Simulation summary

formula  space group  case  theory  remark  result  experiment
C1 Ga1 Ge1 Ta1  P3m1, trigonal  under 1.5 GPa  PET-OMat-S (machine-learned potential)  -  volume 16 Å³/atom  -
beta-copper monochloride  -  +0.5% (0001) biaxial strain  SevenNet-l3i5 (machine-learned potential)  -  volume 20 Å³/atom  unstrained CuCl (P63mc): volume 21.25 Å³/atom (diffraction)
TiTaNbN3  Imm2  +1% uniaxial strain along [010]  GGA-PBEsol  -  density of states within about 0.2 eV of the Fermi level 0.407 states/eV per atom; energy relative to the unstrained cell 2.107 meV/atom; uniaxial stress, positive in tension 6.590 GPa  -
SnZrSe3  R3m  -  GGA-PBEsol  -  energy of formation -0.8 eV/atom  -
Hf3 N8 Si3  P31c, trigonal  lattice parameters set to Ge$_3$Si$_3$N$_8$ values  r²SCAN  -  hole mass (harmonic mean over directions) 1.867 m_e  -
MoReTe4  -  sheet  GGA-PBEsol  doubtful  energy of formation 0.0 eV/atom  -
TaBiAs2O10  Pm  -  r²SCAN  doubtful: it includes the strain energy of another functional's geometry  energy of formation -1.4 eV/atom  -
PbGeO4  Cmmm  -  DFT-LDA  -  volume 11 Å³/atom  -
Mo1 Nb1 Si6 W1  I4mm, tetragonal  -  PET-OMat-S (machine-learned potential)  -  shear modulus (Hill average) 146.7 GPa; Young's modulus (Hill average) 350.9 GPa; elastic constant C11 324.8 GPa; elastic constant C12 140.2 GPa; elastic constant C13 95.04 GPa; elastic constant C33 425.8 GPa  -
In4 S1 Se2 Te1  P3m1, trigonal  -  SevenNet-l3i5+D3(BJ) (machine-learned potential)  -  lowest optical phonon at the zone centre (negative if imaginary) 17.00 cm⁻¹  -
F1 H2 La1  P6/mmm, hexagonal  under uniaxial strain of +1.6% in the [11-20] direction  SevenNet-0 (machine-learned potential)  without LO-TO splitting  top optical phonon 1184 cm-1  -
Ge1 O6 Si2  C2, monoclinic  +1% (001) biaxial strain  GGA-PBEsol  -  mean electron mass 0.53 m_e  -
Au1 Li2 Ti1  P4/mmm, tetragonal  lattice parameters set to TiAuCu$_2$ values  GGA-PBEsol  -  net moment 0.3 μB/atom  -
Ba2CaTeO6  Fm-3m  at 6 GPa  GGA-PBE  -  volume 15 Å³/atom  -
Al1 In2 N3  Cmc2$_1$, orthorhombic  -  GGA-PBE  -  volume 14 Å³/atom  -
As1 In6 P5  Cm, monoclinic  under uniaxial strain of +2% in the [001] direction  LAK  -  calculated smallest direct gap 1.380 eV  -
Cu2H2OS  Pm  -  GGA-PBE  -  energy of formation -0.3 eV/atom  -
CuAl2-type chromium diantimonide  -  ferromagnetically ordered  DFT-LDA  doubtful: it includes the strain energy of another functional's geometry  energy of formation 0.2 eV/atom  -
MoS$_2$ (moly disulfide)  -  2D sheet  SevenNet-l3i5 (machine-learned potential)  -  energy of formation -0.9 eV/atom  -
Co1 Cu1 W1  P3$_1$12, trigonal  -  EAM (force field)  -  shear modulus (Hill average) 72.29 GPa; Young's modulus (Hill average) 196.3 GPa; elastic constant C11 331.1 GPa; elastic constant C12 172.4 GPa; elastic constant C13 156.1 GPa; elastic constant C33 458.9 GPa  -
Fe1 O3 Ti1  R3m, rhombohedral  -  vdW-DF-C09  -  largest spin moment on one atom 3.337 μB  Fe1 O3 Ti1 (R-3): ordered moment 4 μB (for Fe, approximate, neutron diffraction)
ScInGaBN4  P2/m  -  PET-OMat-S (machine-learned potential)  without LO-TO splitting  top optical phonon 1601 cm-1  -
Co1 Fe2 Ni1 Pd2  Amm2, orthorhombic  -  EAM (force field)  -  shear modulus (Hill average) 50.87 GPa; Young's modulus (Hill average) 138.0 GPa; Poisson's ratio (Hill average) 0.357; longitudinal speed of sound in a polycrystal 4.865 km/s; transverse speed of sound in a polycrystal 2.296 km/s; elastic Debye temperature 329.9 K  -
In3Ag5S4  Cm  -  GGA-PBEsol  -  density 5.612 g/cm³; mean distance to the nearest neighbour 2.443 Å; lattice constant a 8.461 Å; lattice constant b 7.152 Å; lattice constant c 10.15 Å; β of the conventional cell 102.7 °  -
As1 Nb3 P3 Ta1  Pmm2, orthorhombic  -  GGA-PBEsol  -  energy of formation -1.0 eV/atom  -
Al1 Ga1 N2  P3m1, trigonal  -  GGA-PBEsol  -  volume 11 Å³/atom  -
Al2 Mn1 Ni3  P4/mmm, tetragonal  -  PET-OMat-S (machine-learned potential)  -  volume 12 Å³/atom  -
HfTi3Si4  P21/m  +3% biaxial strain in the (001) plane  RPBE  -  calculated band gap 0.0 eV  -
Ru2Cl5Br  Amm2  -3% biaxial strain in the (001) plane  rev-vdW-DF2  -  volume 22 Å³/atom  -
S6 Si1 Sn2  -  2D sheet  HSE  -  ionization energy 7.3 eV  -
Ti3V3Tl2C2  P-4m2  -  PET-OMat-S (machine-learned potential)  -  shear modulus (Hill average) 53.76 GPa; Young's modulus (Hill average) 144.1 GPa; elastic constant C11 236.3 GPa; elastic constant C12 103.5 GPa; elastic constant C13 107.4 GPa; elastic constant C33 244.7 GPa  -
Pb2SSe  R-3m  +4.5% biaxial strain in the (0001) plane  GGA-PBEsol  -  lattice constant a 4.435 Å; lattice constant c 19.74 Å; density 7.784 g/cm³; mean distance to the nearest neighbour 3.025 Å; shortest distance from Se to its first shell of neighbours 3.082 Å; longest distance from Se to its first shell of neighbours 3.082 Å  -